With PET-MAD-S 1.6 (machine-learned potential), we obtain for Re in P63/mmc (+2% uniaxial strain along [0001]) (remark: without LO-TO splitting) a highest-frequency Γ mode without LO–TO splitting of 149 1/cm.
Calculations on MoReSe3Te in #156 (P = 1.5 GPa) with rev-vdW-DF2 yield an atomic volume of 21.0 Å³ per atom.
With CHGNet 0.3.0 (machine-learned potential), we obtain for MnP-type iron monoarsenide in #62 an atomic volume of 13.3 Å³ per atom. In the lab, it shows a volume of 13.81 Å³/atom (diffraction).
With MACE-MPA-0 (machine-learned potential), we obtain for RuPdNi2Ge4 in #6 an atomic volume of 14.9 Å³ per atom.
With GGA-PBE, we obtain for Ni8In3Bi in #187 (P = 3 GPa) a volume change of -2.194 %.
With HSE06 hybrid DFT, we obtain for a sheet of Hf3S5Se (+1.5% biaxial strain in its plane) an E_vac − E_VBM of 6.83 eV.
Calculations on rocksalt lanthanum monoarsenide in #225 with r2SCAN meta-GGA yield an atomic volume of 29.8 Å³ per atom. In the lab, LaAs (Fm-3m) shows a volume of 29.09 Å³/atom (diffraction).
With GGA-PBEsol, we obtain for Sr2TiMnO6 in P4/mmm (remark: not the ground state) a total magnetic moment per atom of 0.30 μB/atom.